r²SCAN+rVV10 gives Bi2BaS4 in R-3m, no. 166 (remark: without LO-TO splitting) a highest optical phonon frequency at Γ of 267 cm-1.
As measured, unstrained SiS2 (bulk chain structure of edge-sharing tetrahedra, Ibam) has a highest zone-centre phonon of 630 cm⁻¹ (Raman). HISS gives SiS2 in Pna21, no. 33 (under biaxial strain of -0.75% in the (001) plane) (remark: without LO-TO splitting) a highest optical phonon frequency at Γ of 602 cm-1.
HSE06 hybrid DFT gives ordered Ta0.5Nb0.5Si0.5Ge0.5 in Pmm2, no. 25 (remark: without LO-TO splitting) a highest optical phonon frequency at Γ of 374 cm-1.
rev-vdW-DF2 gives AlNi3 in Fm-3m, no. 225 (remark: without LO-TO splitting) a highest optical phonon frequency at Γ of 322 cm-1.
HSE06 hybrid DFT predicts that BiCu4In4Sb3 in P-43m, no. 215 (remark: without LO-TO splitting) has a highest optical phonon frequency at Γ of 150 cm-1.
PET-MAD-S 1.6 (machine-learned potential) predicts that Li2InAlSeS3 in P1 (+1.6% biaxial strain in the (001) plane) (remark: without LO-TO splitting) has a highest optical phonon frequency at Γ of 429 cm-1.
PET-MAD-S 1.6 (machine-learned potential) predicts that ordered In0.75Ga0.25P0.75As0.25 in Pm, no. 6 (under 6 GPa pressure) (remark: without LO-TO splitting) has a highest optical phonon frequency at Γ of 380 cm-1.
DFT (PBEsol) predicts that ordered Mg0.25Cd0.5Hg0.25S in I-42m, no. 121 (under biaxial strain of -1% in the (001) plane) (remark: without LO-TO splitting) has a highest optical phonon frequency at Γ of 348 cm-1.
r2SCAN meta-GGA predicts that Pb4SnTe5 in R-3m (-2% biaxial strain in the (0001) plane) (remark: without LO-TO splitting) has a highest optical phonon frequency at Γ of 132 cm-1.
DFT (PBEsol) predicts that Cu8Ir in I4/mmm, no. 139 (+0.75% [110] uniaxial strain) (remark: without LO-TO splitting) has a highest optical phonon frequency at Γ of 244 cm-1.
r2SCAN meta-GGA predicts that Zn4Cd3Te7 in R3m, no. 160 (remark: without LO-TO splitting) has a highest optical phonon frequency at Γ of 195 cm-1.
DFT (PBEsol) predicts that CoGe2 in Cmce, no. 64 (sheared by +1.8% between the [001] and [100] axes) (remark: without LO-TO splitting) has a highest optical phonon frequency at Γ of 299 cm-1.
rVV10 predicts that MgSnSe2 in P63mc, no. 186 (+0.8% [1-100] uniaxial strain) (remark: without LO-TO splitting) has a highest optical phonon frequency at Γ of 292 cm-1.
HSE06 hybrid DFT predicts that RbFeF6 in R-3m (on the lattice of RbRuF6) (remark: without LO-TO splitting) has a highest optical phonon frequency at Γ of 683 cm-1.
DFT (PBEsol) predicts that KS8 in I4/mmm, no. 139 (remark: without LO-TO splitting) has a highest optical phonon frequency at Γ of 681 cm-1.
PET-OMat-S+D3(BJ) (machine-learned potential) gives ScZnCuSe3 in Cm, no. 8 (lattice fixed to that of CuZnGaSe3) (remark: without LO-TO splitting) a highest optical phonon frequency at Γ of 318 cm-1.
MACE-MPA-0 (machine-learned potential) gives HfIn2CdO6 in R3, no. 146 (remark: without LO-TO splitting) a highest optical phonon frequency at Γ of 616 cm-1.
r2SCAN meta-GGA gives CsLiOsO4 in I-4 (remark: without LO-TO splitting) a highest optical phonon frequency at Γ of 898 cm-1.
DFT (PBEsol) predicts that WLaBaNaO6 in F-43m, no. 216 (remark: without LO-TO splitting) has a highest optical phonon frequency at Γ of 865 cm-1.
r2SCAN meta-GGA gives Ta2Si in P-3m1 (remark: without LO-TO splitting) a highest optical phonon frequency at Γ of 429 cm-1.
SevenNet-0 (machine-learned potential) predicts that CdSiF6 in R-3, no. 148 (under biaxial strain of +1% in the (10-10) plane) (remark: without LO-TO splitting) has a highest optical phonon frequency at Γ of 671 cm-1.
DFT (PBEsol) gives SnSrF6 in P312, no. 149 (remark: without LO-TO splitting) a highest optical phonon frequency at Γ of 570 cm-1.
rVV10 gives sudovikovite (PtSe2) (remark: without LO-TO splitting) a highest optical phonon frequency at Γ of 206 cm-1.
PET-MAD-S 1.6 (machine-learned potential) predicts that InAg4 in C2/m, no. 12 (remark: doubtful; without LO-TO splitting) has a highest optical phonon frequency at Γ of 136 cm-1.
r2SCAN meta-GGA predicts that In2GaN2As in P3m1 (remark: without LO-TO splitting) has a highest optical phonon frequency at Γ of 622 cm-1.
r2SCAN meta-GGA predicts that ordered Al1.5Ga0.5CO in Fmm2, no. 42 (-1.6% [010] uniaxial strain) (remark: without LO-TO splitting) has a highest optical phonon frequency at Γ of 825 cm-1.
r2SCAN meta-GGA gives BaV2As2O11 in R-3m (remark: without LO-TO splitting) a highest optical phonon frequency at Γ of 989 cm-1.
r2SCAN meta-GGA gives ordered Mg0.5Zn0.5S0.75Te0.25 in P3m1, no. 156 (remark: without LO-TO splitting) a highest optical phonon frequency at Γ of 402 cm-1.
DFT (PBEsol) gives ScPd2Ga2 in P-3m1 (remark: without LO-TO splitting) a highest optical phonon frequency at Γ of 245 cm-1.
HSE12s predicts that AlGaCuTa in Pmmm, no. 47 (remark: without LO-TO splitting) has a highest optical phonon frequency at Γ of 352 cm-1.
DFT-LDA predicts that BaSrSn in F-43m (remark: without LO-TO splitting) has a highest optical phonon frequency at Γ of 102 cm-1.
HSE06 hybrid DFT gives B2 GaCo (remark: without LO-TO splitting) a highest optical phonon frequency at Γ of 241 cm-1.